YPO2S (P3m1, #156) by PBEsol (remark: without LO-TO splitting) → highest optical phonon frequency at Γ 715 cm⁻¹
B2 PdMn (Pm-3m, #221) by HSE06 (remark: not the ground state; without LO-TO splitting) → highest optical phonon frequency at Γ 196 cm⁻¹
ZnCaO2 (P4/mmm, #123) by optB88-vdW+U (remark: without LO-TO splitting) → highest optical phonon frequency at Γ 545 cm⁻¹
CuAuSrGe2 (I-4m2, #119), +1.5% (001) biaxial strain by r²SCAN (remark: without LO-TO splitting) → highest optical phonon frequency at Γ 206 cm⁻¹
V2TiSi2C5 (P3m1, #156) by HSE06 (remark: without LO-TO splitting) → highest optical phonon frequency at Γ 826 cm⁻¹
PbAlMn (I4mm, #107) by HISS (remark: doubtful: it relaxed to a cell whose proportions differ from the given one's by over 8%; without LO-TO splitting) → highest optical phonon frequency at Γ 209 cm⁻¹
Cd4SSe2Te (Cmmm) by HSE06 (remark: without LO-TO splitting) → highest optical phonon frequency at Γ 191 cm⁻¹
GeSn9 (R3m) by GFN1-xTB (tight binding) (remark: without LO-TO splitting) → highest optical phonon frequency at Γ 226 cm⁻¹
cubic spinel V2MgO4, +2% (001) biaxial strain by MACE-MPA-0 (machine-learned potential) (remark: not the ground state; without LO-TO splitting) → highest optical phonon frequency at Γ 562 cm⁻¹
Ti2HfS6 (P-31m, #162), -1.5% (0001) biaxial strain by LDA (remark: without LO-TO splitting) → highest optical phonon frequency at Γ 371 cm⁻¹
MoPt2-type Pt2W by BLYP (remark: without LO-TO splitting) → highest optical phonon frequency at Γ 167 cm⁻¹
Zn3MgO4 (R-3m, #166) by PBEsol (remark: without LO-TO splitting) → highest optical phonon frequency at Γ 577 cm⁻¹
Zr2Ta4C3 (P31m, #157) by PBEsol (remark: without LO-TO splitting) → highest optical phonon frequency at Γ 649 cm⁻¹
BiZrLaO6 (P312, #149) by r²SCAN (remark: without LO-TO splitting) → highest optical phonon frequency at Γ 625 cm⁻¹
TiBaF6 (Cmme, #67) by HSE06 (remark: without LO-TO splitting) → highest optical phonon frequency at Γ 587 cm⁻¹
AlIn3As2Sb2 (P3m1, #156), uniaxially strained by +2% along [0001], zero transverse strain by r²SCAN (remark: without LO-TO splitting) → highest optical phonon frequency at Γ 326 cm⁻¹
ZrHf3N (Pm-3m, #221) by PET-OMAD-S (machine-learned potential) (remark: without LO-TO splitting) → highest optical phonon frequency at Γ 514 cm⁻¹
WSiC2 (R3m, #160) by PET-MAD-S 1.6 (machine-learned potential) (remark: without LO-TO splitting) → highest optical phonon frequency at Γ 789 cm⁻¹
zinc-blende CdS, +1% (110) biaxial strain by PBEsol (remark: without LO-TO splitting) → highest optical phonon frequency at Γ 232 cm⁻¹ [measured: CdS (F-43m): highest zone-centre phonon = 246 cm⁻¹ (film, 4.1 nm, 100 K, in situ resonant Raman)]
V2Ag2MgBaO8 (P-3, #147), uniaxially strained by +2.25% along [1-100], zero transverse strain by PET-OMAD-S (machine-learned potential) (remark: without LO-TO splitting) → highest optical phonon frequency at Γ 853 cm⁻¹
MgGeSnS3 (P3m1, #156) by PET-OMat-S (machine-learned potential) (remark: without LO-TO splitting) → highest optical phonon frequency at Γ 280 cm⁻¹
GaIn3Sb4 (P-4m2, #115) by HSEsol (remark: without LO-TO splitting) → highest optical phonon frequency at Γ 213 cm⁻¹
ZnLa2 (P4/mmm) by PBEsol (remark: without LO-TO splitting) → highest optical phonon frequency at Γ 124 cm⁻¹
Tl4AsBi3 (P-43m) by HSE06 (remark: without LO-TO splitting) → highest optical phonon frequency at Γ 158 cm⁻¹